{"formula": "trigonal Pb₃MgNb₂O₉ (lead magnesium niobate)", "sg": "P3̄m1", "xc": "SevenNet-l3i5 (machine-learned potential)", "volume [Å³/atom]": 14}
{"formula": "tetragonal O₄TaTi", "sg": "I4̄m2", "case": "uniaxially strained by +3% along [100]", "xc": "SevenNet-0 (machine-learned potential)", "volume [Å³/atom]": 13}
{"formula": "trigonal S₆SnSr₂V", "sg": "P3̄m1", "case": "4.5 GPa", "xc": "DFT (PBEsol)", "volume [Å³/atom]": 20}
{"formula": "monoclinic C₆CrTa₂W₃", "sg": "Cm", "xc": "DFT (PBEsol)", "volume [Å³/atom]": 10}
{"formula": "orthorhombic BaO₆Ru₂Sr", "sg": "Amm2", "xc": "DFT (PBEsol)", "volume [Å³/atom]": 12}
{"formula": "monoclinic Ge₈SSe₇", "sg": "Cm", "case": "uniaxially strained by -0.75% along [010]", "xc": "rev-vdW-DF2", "volume [Å³/atom]": 23}
{"formula": "Li6NBr3", "sg": "Fm-3m", "xc": "DFT-LDA", "volume [Å³/atom]": 17, "measured": "volume = 17.59 Å³/atom (diffraction)"}
{"formula": "monoclinic CGeSi₆", "sg": "Pm", "xc": "DFT-LDA", "volume [Å³/atom]": 17}
{"formula": "InBiGaAlSb4", "sg": "Ama2", "xc": "DFT (PBEsol)", "volume [Å³/atom]": 34}
{"formula": "trigonal As₂Ga₂InN", "sg": "P3m1", "xc": "DFT (PBE)", "volume [Å³/atom]": 21}
{"formula": "PbB2GeO6", "sg": "R-3", "case": "-3% biaxial strain in the (0001) plane", "xc": "SevenNet-0 (machine-learned potential)", "volume [Å³/atom]": 11}
{"formula": "Ti2NbVN4", "sg": "Pmmm", "case": "-2% biaxial strain in the (001) plane", "xc": "GFN1-xTB (tight binding)", "volume [Å³/atom]": 8}